Crystal & Symmetry & System & Functional & Remark & Result & experimental value \\
\hline
L12 LaSn$_{3}$ & - & - & GGA-PBE & - & length of lattice vector a 4.815 Å; calculated density 7.366 g cm⁻³; nearest-neighbor distance averaged over all atoms 3.404 Å; mean separation ⟨d⟩ between tin and its 12 closest neighbors 3.404 Å & a = 4.77 Å (L1_2) \\
NiAs-type MoN(10-10) surface & - & film thickness 10.0 Å & MACE-MPA-0 (machine-learned potential) & - & surface energy 0.83 J/m2 & - \\
Sn$_{2}$GeN$_{4}$ & P2$_{1}$/m & - & MACE-MPA-0+D3(BJ) (machine-learned potential) & - & ΔH$_{f}$ 0.04 eV atom⁻¹ & - \\
PdSeS & P21/c & (001) surface, 8.7 Å film & GGA-PBEsol & - & electronic DOS in a window of about ±0.2 eV centered on the Fermi energy 0.305 states/eV per atom & - \\
MgZn$_{3}$S$_{2}$Se$_{2}$ & P3m1 & - & GGA-PBE & - & ΔH$_{f}$ -0.87 eV atom⁻¹ & - \\
GeC$_{2}$Si$_{3}$N$_{8}$ & Pm & - & GGA-PBEsol & doubtful: the cell and its end members may not have kept one structure & mixing energy relative to Ge$_{3}$Si$_{3}$N$_{8}$ and C$_{3}$Si$_{3}$N$_{8}$ in the Pm structure -39.70 meV per atom & - \\
Cd$_{3}$Zn$_{3}$S$_{5}$Te & P3m1 & - & GGA-PBE & - & length of lattice vector a 4.109 Å; c-axis lattice parameter 20.19 Å & - \\
CaBe$_{2}$AsP & C2/m & - & GGA-PBE & - & ΔH$_{f}$ -0.68 eV atom⁻¹ & - \\
InAs & - & (110) film, about 9 Å thick, with P for the outermost As & PBE+D4 & - & EA 4.17 eV & - \\
rhombohedral CrBr$_{3}$ & - & ultrathin sheet, 2 layers thick & DFT-LDA & - & calculated energy gap 1.20 eV & bulk CrBr3 (R-3): optical gap 1.48 eV (1.6 K, photoluminescence) \\
Hf$_{4}$CN$_{3}$ & C2/m & - & r²SCAN & - & calculated energy gap 0.00 eV & - \\
GeSi$_{4}$C & P3m1 & neutral C self-interstitial, 24-atom supercell & r²SCAN & - & electronic DOS in a window of about ±0.4 eV centered on the Fermi energy 0.186 states/eV per atom & - \\
In$_{2}$PSb & Pmn2$_{1}$ & - & GGA-PBE & doubtful & G$_{VRH}$ 24.21 GPa; E$_{Hill}$ 61.73 GPa; VRH Poisson's ratio 0.275; empirically estimated Vickers hardness 3.656 GPa; longitudinal sound velocity v$_{l}$ (polycrystalline) 3.909 km s⁻¹; isotropic aggregate V$_{S}$ 2.179 km s⁻¹ & - \\
CdBe$_{4}$S$_{3}$Se$_{2}$(11-20) surface & R3m & film thickness 3.6 Å & HSE & - & calculated energy gap 4.25 eV & - \\
wurtzite AlP(10-10) surface & - & film thickness 16.6 Å & PBE+D3 & - & calculated direct gap E$_{g}$,dir 1.937 eV & bulk AlP (F-43m): smallest direct gap 3.56 eV (300 K) \\
alpha-Ga2O3 & R-3c & - & PBE+D3(BJ) & - & calculated energy gap 2.37 eV & band gap 5.1 eV (α, corundum) \\